Simulation summary

(112̄0) AsGaInP surface [R3m], 4.0-Å-thick slab by DFT (LDA) -> ionization energy 5.53 eV
AuCd, (11-20) film, about 8 Å thick, with In for the outermost Cd by DFT-PBE (remark: doubtful) -> density of states within about 0.2 eV of the Fermi level 0.314 states/eV per atom
(0001) β-N₄Sn₃ surface, 3.5-Å-thick slab by PET-MAD-S 1.6 (machine-learned potential) -> surface energy 0.92 J/m2
Nb₂SSe₇W₂ [P3m1], neutral selenium vacancy (V(Se)) (site 4 of 7), 48-atom simulation cell, with respect to the elemental phases by PET-MAD-S 1.6 (machine-learned potential) (remark: doubtful: it includes the strain energy of another functional's geometry) -> defect formation energy 2.58 eV
(112̄0) C₂WZr surface [P6̄m2], 4.6-Å-thick slab by DFT-PBEsol -> work function 3.86 eV
CuTe, nanosheet by DFT-PBE -> density of states within about 0.4 eV of the Fermi level 0.372 states/eV per atom
rhombohedral MoS₂, nanosheet, 2L by HSE06@PBE (remark: doubtful) -> electron affinity 3.78 eV; vs observed: MoS2 (P63/mmc): electron affinity = 4 eV
Cs₂PdPt₂S₄ [C2/m] by DFT-PBEsol (remark: doubtful) -> static permittivity 9.8
Ag₂As₂NaSc [P6̄2m], zirconium substitutional on scandium (Zr(Sc)), 1/6 substitution by DFT-PBE -> net spin moment of the cell 1 μB, largest spin moment on one atom 0.225 μB
(112̄0) N₂NbTa surface [P6̄m2], 8.9-Å-thick slab by PET-OMAD-S (machine-learned potential) -> surface energy 2.55 J/m2
Ga₂In₄SSe₅ [Cm] by PBE+D3(BJ) -> energy of formation -0.53 eV/atom
Ge₂P₃Si [Cm] by PBE+D3(BJ) (remark: doubtful: the gap is so narrow that the bands may be inverted) -> mean electron mass 0.27 m_e
FeMnNi₂ [Pmmm] by MACE-MPA-0 (machine-learned potential) (remark: not the ground state) -> bulk modulus 153 GPa
(112̄0) AlInP₂ surface [P3m1], 10.0-Å-thick slab by DFT (LDA) -> electron affinity 4.23 eV
NbTaTe₈ [P422] by PET-OMat-S (machine-learned potential) -> bulk modulus 28 GPa
(112̄0) AsGa₃Sb₂ surface [P3m1], 8.6-Å-thick slab by DFT-PBE -> calculated band gap 0.68 eV
Sn3SiGe2C6 [Cm] by DFT-PBE -> hole mass (harmonic mean over directions) 0.322 m_e, shear modulus (Hill average) 107.8 GPa, Young's modulus (Hill average) 259.5 GPa, highest zone-centre vibration of the computed cell 747.5 cm⁻¹, energy of mixing from SnSiC2 and SnGeC2 in the R3m structure -3.499 meV/atom
C₃Nb₄Ta₂ [Cm] by r2SCAN+SOC -> density of states within about 0.4 eV of the Fermi level 0.334 states/eV per atom
MoSe₄Ta [Cm] by PBE+D3(BJ) -> volume 20.2 Å³/atom
InGa3Sb4 [R3m], Te substituting for Sb (site 2 of 4), 1 in 16 by DFT-PBEsol (remark: doubtful: it includes the strain energy of another functional's geometry) -> substitution energy 0.04 eV
C₅Nb₂Si₃ [Cm], neutral silicon vacancy (V(Si)) (site 1 of 2), 30-atom simulation cell, with respect to the elemental phases by DFT-PBEsol -> defect formation energy 3.27 eV
AlAs₃Ga₄P₂ [I4̄m2] by DFT-PBEsol -> calculated smallest direct gap 1.187 eV
(112̄0) AlNi surface [R3̄m], 9.5-Å-thick slab by EAM (force field) -> surface energy 1.72 J/m2
Mo₂S₃Te [Cm], nanosheet, 1 monolayer by DFT (LDA) (remark: doubtful: it includes the strain energy of another functional's geometry) -> energy of formation -0.83 eV/atom
As3P [R-3m], (10-11) surface, 21.7 Å film by HSEsol -> work function 4.33 eV
BN [P-6m2], sheet, 3 layers by rev-vdW-DF2 -> calculated band gap 4.39 eV; vs observed: BN (P-6m2): optical gap = 5.83 eV (film, 1 layer, UV-vis absorption)
AuGe₂InN₄ [I4̄], zinc substitutional on indium (Zn(In)), 1/4 substitution by DFT-PBEsol -> lattice constant a 4.816 Å, lattice constant c 8.784 Å, mean distance from the doped site to its 4 nearest neighbours 2.117 Å, change in volume per atom -1.039 %
GeN₈Sn₅ [Pm] by SevenNet-l3i5 (machine-learned potential) (remark: doubtful: the cell and its end members may not have kept one structure) -> energy of mixing from Sn3N4 and Ge3N4 in the P63/m structure 30.40 meV/atom
As₃Ga₄Sb [P4̄3m] by PET-OMat-S (machine-learned potential) -> bulk modulus 54 GPa
SSb₂SeTe [R3m], chlorine substitutional on sulfur (Cl(S)), biaxial ε∥ = -1.5% on (0001), doping level 1/7 by PBE+D3(BJ) -> substitution energy 0.31 eV
(100) Al₄CuRu surface [I422], 11.9-Å-thick slab by DFT (LDA) -> work function 4.40 eV
GaIn₃Se₂Te₂ [Cm] by PET-OMat-S+D3(BJ) (machine-learned potential) -> energy of formation -0.37 eV/atom